Simulation summary

zincblende indium monophosphide / HSE06 hybrid DFT / B (HSE06) 69 GPa / G_HSE06 36 GPa / modulus of elasticity (HSE06) 92 GPa; vs experimental value: bulk modulus = 71 GPa (from measured elastic constants), shear modulus = 34 GPa, Young's modulus = 92 GPa (zincblende, single crystal, 300 K, any direction within (111) plane, derived from measured elastic constants, ultrasound velocity)
Bi₃ScO₆ (space group R3̄) / HSE06 hybrid DFT / B (HSE06) 66.9 GPa / G_HSE06 37 GPa / modulus of elasticity (HSE06) 93 GPa